According to MN15, InCuBa₂O₃S (P4/nmm) has a calculated band gap of 3.37 eV. According to TASK, TlHgKCl₆ (P312) has a calculated band gap of 3.00 eV. At the DD-r2SCANH level, Tl₃RbCs₂I₆ (C2/m) shows a calculated band gap of 4.86 eV. At the r2SCAN-L level, CdCuO2 (I-42d) shows a calculated band gap of 0.00 eV. According to HSE, MgHg2S3 (Cc) (+2.4% uniaxial strain along [010], other dimensions held) has a calculated band gap of 1.55 eV. At the r2SCAN0 level, Al₂In₂Cu₄S₆TeSe (P1) (2 GPa) shows a calculated band gap of 2.87 eV. According to HSE, CuPtZr₃Hf₃ (R3) has a calculated band gap of 0.00 eV. At the HSE level, GaAlK₂Se₄ (P1) shows a calculated band gap of 3.54 eV. At the PBE0 level, wolframite-type InVO4 (P2/c) (+1% biaxial strain in the (100) plane) shows a calculated band gap of 3.70 eV. At the HSE level, SnRb₂H₅F (I4mm) shows a calculated band gap of 2.96 eV. According to HISS+SOC, C5H8Te3 (C2/c) (at 4 GPa) has a calculated band gap of 1.01 eV. According to B3LYP, ZnMgPbSe₃ (P3m1) (with the lattice vectors of PbCdZnSe₃) has a calculated band gap of 2.32 eV. In the lab, PbCl2 (Pnma) shows a band gap of 4.86 eV (probably a direct gap, at an unstated temperature, from optical spectra, on microcrystals embedded in NaCl). At the GW (G0W0@HSE06) level, cotunnite (PbCl2) (Pnma) (+2.25% shear strain between [010] and [100]) shows a calculated band gap of 5.65 eV. At the mTASK level, Ca2GeTe4 (P21/m) shows a calculated band gap of 0.90 eV. According to HSE, CuSnSb (P3m1) has a calculated band gap of 0.00 eV. According to GGA-PBEsol, Al₁₂RhCu (R3̄) has a calculated band gap of 0.00 eV. At the TASK level, Sn₂P₃O₁₀ (Cm) shows a calculated band gap of 0.00 eV. According to GGA-PBEsol, Nb4Al3 (P6/mmm) has a calculated band gap of 0.00 eV. According to HSE, FeGaO4 (P21/c) (on the lattice of RuGaO4) has a calculated band gap of 0.00 eV. At the GGA-PBEsol level, SnIn₂Au₂Sb (R3m) shows a calculated band gap of 0.00 eV. Measurements on unstrained TaSe2 (2H, P63/mmc) find a band gap of 0 eV (a metal, no gap). At the HSE06+D3(BJ) level, 4Hc-TaSe2 (P63mc) (+1% biaxial strain in the (0001) plane) shows a calculated band gap of 0.00 eV. According to r²SCAN, IrMn₂ (C2/m) (9 GPa) has a calculated band gap of 0.00 eV. At the GW (G0W0@r2SCAN) level, Zr₃HfO₈ (R3̄m) shows a calculated band gap of 4.91 eV. At the rev-vdW-DF2 level, Ti₃HfGe₄ (Pmmm) (with the lattice vectors of HfTi₃Si₄) shows a calculated band gap of 0.00 eV.